Calculated properties

NaP2SbS6 (P21), As substitutional on S (site 5 of 6), 1 out of 24 by HSE06 (remark: doubtful) → computed max. energy gap near E_F 1.590 eV
Mg2Sn2PAs3 (C2), Te substituting for P, 1 in 4 by HSE06 → computed max. energy gap near E_F 1.248 eV, computed HOMO-LUMO gap 0.000 eV
MgZn6O7 (R3) by DSH → computed max. energy gap near E_F 4.056 eV, computed HOMO-LUMO gap 4.056 eV
Hg2ZnS2Se (Cm) by HSE06 → computed max. energy gap near E_F 0.776 eV, computed HOMO-LUMO gap 0.776 eV
Cs2N3Br (P4/mbm), neutral Cs vacancy, 24-atom cell by PBEsol → computed max. energy gap near E_F 4.246 eV, computed HOMO-LUMO gap 0.105 eV
Rb2GeCl4Br2 (I4/mmm), Se substitutional on Cl, 1 out of 16 by vdW-DF2 → computed max. energy gap near E_F 0.369 eV, computed HOMO-LUMO gap 0.369 eV
AlB4N5 (I-4), neutral Al on the B site, calculated in a cell of 30 atoms by HSE06 → computed max. energy gap near E_F 5.085 eV, computed HOMO-LUMO gap 5.085 eV
post-titanite CaGe2O5, Fe substitutional on Ge (6-fold site), 1 out of 8 by HSE06 (remark: doubtful: the result may owe much to the strain of another method's geometry) → computed max. energy gap near E_F 3.065 eV, computed HOMO-LUMO gap 3.065 eV
CuSiO3 (copper metasilicate) (Pmma) by LC-ωPBE (remark: not the ground state; doubtful) → computed max. energy gap near E_F 8.994 eV; vs experiment: CuSiO3 (dehydrated dioptase, R-3): band gap 3.52 eV (powder, 300 K, UV-VIS reflectance)
HfS3 (hafnium trisulfide) (P21/m), Co substitutional on S (site 1 of 3), 1 out of 24 by HSE06+D3(BJ) → computed max. energy gap near E_F 1.192 eV, computed HOMO-LUMO gap 1.192 eV, net spin magnetic moment per cell 1 μB, largest local magnetic moment (spin contribution) 1.711 μB; vs experiment: undoped HfS3 (ZrSe3 type, P21/m): optical gap 2.8 eV (optical absorption)
YTlP2Se6 (P21) by DSH → computed max. energy gap near E_F 2.441 eV, computed HOMO-LUMO gap 2.441 eV
RhSbO4 (I41md), neutral Sb vacancy, 24-atom cell by HSE06 → computed max. energy gap near E_F 1.036 eV, computed HOMO-LUMO gap 0.000 eV
Ba2V3O9 (P21), K substitutional on Ba (10-fold site), 1 out of 4 by HISS (remark: doubtful) → computed max. energy gap near E_F 3.156 eV
In4GaAl2As7 (Cm), Sb substitutional on As (site 3 of 7), 1 out of 21 by r²SCAN0 → computed max. energy gap near E_F 2.023 eV, computed HOMO-LUMO gap 2.023 eV
Rb5NaO2Te (P4/mmm) by r²SCAN+D3(BJ)-ATM → computed max. energy gap near E_F 0.820 eV, computed HOMO-LUMO gap 0.820 eV
zinc-blende ZnS (F-43m), Pd substituting for Zn, 1 in 16 by HSE06 (remark: doubtful: the run may have ended in a false, metastable or unconverged electronic or spin state) → computed max. energy gap near E_F 1.657 eV, computed HOMO-LUMO gap 0.371 eV; vs experiment: undoped ZnS (sphalerite, F-43m): band gap 3.7 eV (0 K)